Formula	Space group	System	measured	Functional	Remark	Result
ScSeS	P-1, #2	neutral scandium monovacancy, 36-atom simulation cell	-	r2SCAN meta-GGA	-	avg. 1NN radial relaxation around the defect (+ outward, − inward) 0.020 Å; largest atomic shift in the host crystal 0.318 Å
vacancy-ordered double perovskite TiK2Cl6	-	-	a = 9.792 Å (diffraction), density 2.4 g/cm³ (298 K)	HSE06 hybrid DFT	-	lattice parameter along the a axis 9.961 Å; calculated density 2.277 g/cm3; avg. NN distance rNN 2.601 Å; minimum distance between any two atoms 2.337 Å
GaRh2YSi (100) surface	P4/nmm, #129	d_slab = 8.1 Å	-	DFT-LDA	-	electron work function 4.33 eV
YVO4	I41/amd	K substituting for Y, 1 in 6	undoped YVO4 (I41/amd): band gap 3.8 eV	HSE06 hybrid DFT	-	computed widest gap in the density of states around EF 3.413 eV; computed gap between the highest occupied and lowest unoccupied levels 0.300 eV; net spin magnetic moment per cell 2 μ_B; maximum atom-resolved spin moment 0.419 μ_B
ZrHfCN	P3m1, #156	substitutional phosphorus impurity at the carbon site (site 1 of 3), 16.7% P substitution	-	HSE06 hybrid DFT	-	density of states N(E) averaged over approximately EF ± 0.4 eV 0.201 states/eV per atom
ordered YSc1.5In0.5N3	P4mm, #99	substitutional cadmium impurity at the indium site, substitution level 1/4	-	HSE06 hybrid DFT	-	computed widest gap in the density of states around EF 1.113 eV; computed gap between the highest occupied and lowest unoccupied levels 0.000 eV
Al5NiRh6	Cmmm, #65	-	-	PBEsol+SOC	-	density of states N(E) averaged over approximately EF ± 0.4 eV 0.541 states/eV per atom; maximum atom-resolved spin moment 0.502 μ_B; largest single-atom μ_orb (magnitude) 0.060 μ_B
Nb4HfN5 (100) surface	I4/m, #87	d_slab = 3.5 Å	-	r2SCAN meta-GGA	-	density of states N(E) averaged over approximately EF ± 0.2 eV 0.317 states/eV per atom
LuNaO2 (10-10) surface	R-3m, #166	d_slab = 9.5 Å	-	r2SCAN+D3(BJ)	doubtful: it includes the strain energy of another functional's geometry	specific surface energy 2.14 J/m^2
LaCaS2	P4/mmm, #123	-	-	DFT (PBEsol)	without LO-TO splitting	top zone-centre optical mode 278 cm-1
Mo7TiN8	P-6m2, #187	-	-	SCAN+rVV10	-	density of states N(E) averaged over approximately EF ± 0.4 eV 0.387 states/eV per atom
IrSF	-	substitutional nickel impurity at the iridium site in a sheet, substitution level 1/12	-	DFT (PBEsol)	-	computed gap between the highest occupied and lowest unoccupied levels 0.000 eV
BaMgAg	-	(001) film, about 9 Å thick (on the ordered crystal's own axes), with Eu for the outermost Ba	-	DFT (PBEsol)	doubtful	density of states N(E) averaged over approximately EF ± 0.2 eV 0.724 states/eV per atom
Ni2KTeSe	Cmcm, #63	-	-	MS1	-	density of states N(E) averaged over approximately EF ± 0.4 eV 0.773 states/eV per atom
MnIr3Al2	P4/mmm	neutral Mn vacancy, 24-atom cell, from the pure elements	-	DFT (PBEsol)	-	ΔEf 1.86 eV
Ga3RhLa	I4mm, #107	-	-	DFT-LDA	-	density of states N(E) averaged over approximately EF ± 0.2 eV 0.614 states/eV per atom
EuAu5	P6/mmm	Sr substituting for Eu, 1 in 6	-	r2SCAN meta-GGA	-	density of states N(E) averaged over approximately EF ± 0.4 eV 1.197 states/eV per atom; spin polarisation in the vicinity of the Fermi level 74.33 %; net spin magnetic moment per cell 35.15 μ_B; maximum atom-resolved spin moment 6.525 μ_B
Zr2Cu2GeSiSb2	P-4m2	-	-	r2SCAN meta-GGA	-	lattice parameter along the a axis 3.835 Å; c lattice constant 10.09 Å
L1₂-ordered AgPt3	-	substitutional tin impurity at the silver site, substitution level 1/8	-	mBEEF	-	density of states N(E) averaged over approximately EF ± 0.4 eV 0.808 states/eV per atom
Sb2SSeTe	C2/m, #12	2D form, 2 monolayers	-	HISS	-	computed minimum direct band gap 0.700 eV
Ga2S2Te	I41md, #109	substitutional bismuth impurity at the tellurium site, substitution level 1/8	-	DFT (PBEsol)	-	energy of substitution 1.19 eV
Ni4RhTa	F-43m, #216	-	-	DFT (PBEsol)	-	incompressibility 263 GPa
ordered HgSe0.25Te0.75	Pmn21, #31	substitutional phosphorus impurity at the selenium site, substitution level 1/4	-	mBEEF	doubtful: it includes the strain energy of another functional's geometry	energy of substitution 1.21 eV
Ta2TiSi2	P4/mbm, #127	-	-	v2-sregTM	-	density of states N(E) averaged over approximately EF ± 0.4 eV 0.347 states/eV per atom
ordered Ga0.8Al0.2P0.2Sb0.8 (100) surface	Imm2, #44	d_slab = 6.4 Å	-	r2SCAN meta-GGA	-	avg. NN distance rNN 2.562 Å; geometric slab thickness excluding atomic radii 4.870 Å; minimum distance between any two atoms 2.353 Å
TaHfB4 (11-20) surface	P6/mmm, #191	d_slab = 9.3 Å	-	DFT (PBEsol)	-	specific surface energy 3.09 J/m^2
CoPt5	P4/mmm	(101) surface, 10.6 Å film	-	HSE06 hybrid DFT	doubtful	electron work function 5.05 eV
InSbS4	P2/m, #10	2D form, 2 monolayers	-	HSE06 hybrid DFT	-	E_vac − E_CBM 5.77 eV
Lu2Si2O7	C2/m, #12	substitutional hafnium impurity at the lutetium site, substitution level 1/6	-	MACE-MPA-0 (machine-learned potential)	-	energy of substitution 0.90 eV
ordered ZnS0.25Te0.75	R3m, #160	substitutional phosphorus impurity at the tellurium site (site 2 of 3), substitution level 1/12	-	HSE06 hybrid DFT	-	computed widest gap in the density of states around EF 1.511 eV; computed gap between the highest occupied and lowest unoccupied levels 0.000 eV
Ni4NbTi3	I4mm, #107	-	-	r2SCAN meta-GGA	-	calculated density 7.198 g/cm3; avg. NN distance rNN 2.514 Å; lattice parameter along the a axis 4.355 Å; c lattice constant 11.47 Å; average nearest-neighbor distance around Ti (CN = 14) 2.820 Å; average nearest-neighbor distance around Nb (CN = 14) 2.824 Å
ordered Mg0.5Cd0.25Hg0.25Se	Cm, #8	-	-	r2SCAN+rVV10+SOC	-	CBM effective mass 0.14 mₑ